First-principles data

K2BiCl6 [P2_1/c] was studied in HSE06, where its theoretical smallest direct gap equals 1.66 eV.
Within r2SCAN, Ba2Fe4AsP3 [Amm2] is found to have a largest local moment of 2.66 μ_B, a magnetisation μ0M of 0.00 T, an absolute DOS spin polarization at EF of 0.0 % and an energy of the lowest non-ferromagnetic order relative to the ferromagnetic state of -303 meV per magnetic atom.
Within r²SCAN+rVV10, K4HgAs2 [R-3m] is found to have a theoretical band gap of 1.07 eV.
Within PBE, ZrTaRu2Sb2 [I-42d] is found to have a cell volume per atom of 20.5 Å³/atom.
Within r2SCAN, Si(BO3)Cl [P-1] is found to have a theoretical smallest direct gap of 6.89 eV.
Within PBE, stannite-type Ag2FeSnS4 is found to have a largest local moment of 3.05 μ_B, a magnetisation μ0M of 0.00 T and an energy of the lowest non-ferromagnetic order relative to the ferromagnetic state of -29 meV per magnetic atom.
MgHfIrIn [F-43m] was studied in optB86b-vdW, where its E_f equals -0.43 eV/atom.
Cs2LiFeF6 [Fm-3m] was studied in r²SCAN+U, where its magnetic moment equals 0.00 Bohr magnetons per atom.
CuZn2GaSe4 [P2221] was studied in r²SCANh, where its theoretical band gap equals 1.54 eV.
RaTiS3 [Cmc2_1] was studied in HSE06, where its theoretical band gap equals 0.81 eV.
Within PBE, AgO [P42/mmc] (no spin) is found to have a cell volume per atom of 15.1 Å³/atom. Experimentally, AgO (C2/c) has a volume of 13.33 Å³/atom (diffraction).
KBiO2 [R-3m] was studied in r2SCAN, where its theoretical density equals 6.68 g/cm3, its E_hull (compound itself excluded from the hull) equals 127 meV atom⁻¹ and its E_coh equals 3.57 eV/atom.